We ran B3LYP on Bi2Ga4O9 in Pbam and found that its unit-cell edge length a is 8.079 Å, its lattice parameter b is 8.432 Å and its unit-cell parameter c is 5.973 Å. As measured, it has a = 7.934, b = 8.301, c = 5.903 Å (four-circle X-ray diffraction, on the paper's own axes).
We ran revTPSS on MgB4 in Pnma, #62 and found that its unit-cell edge length a is 5.380 Å, its lattice parameter b is 4.379 Å and its unit-cell parameter c is 7.498 Å. In the lab, it shows a = 5.464, b = 4.428, c = 7.472 Å (diffraction, on the paper's own axes).
We ran vdW-DF2 on half-Heusler TiCoSn and found that its unit-cell edge length a is 6.087 Å. In the lab, it shows a = 6.009 Å (diffraction).
We ran OFR2 on CrP4 in C2/c, #15 and found that its spin moment per Cr atom is 0.00 Bohr magnetons.
When paramelaconite (Cu4O3) is calculated with RPBE, the spin moment per Cu atom is 0.43 Bohr magnetons. As measured, it has an ordered moment of 0.46 μB (for Cu, on Cu²⁺, the only magnetic site, by neutron diffraction, on a natural single crystal).
When B4C in Cm is calculated with HSE, the cell volume per atom is 7.2 Å³ per atom.
We ran HSE on orthorhombic LaGaO3 in Pnma and found that its calculated band-gap energy is 5.41 eV. In the lab, it shows a band gap of 4.4 eV (orthorhombic perovskite).
When stolzite (PbWO4) is calculated with DFT-LDA (remark: of the electrons alone, at long wavelengths), the refractive index (RI) is 2.30 and the birefringence δ is 0.0820. When it is measured, the refractive index is 2.3 (single crystal) and the size of the birefringence is 0.08 (stolzite, at 589 nm).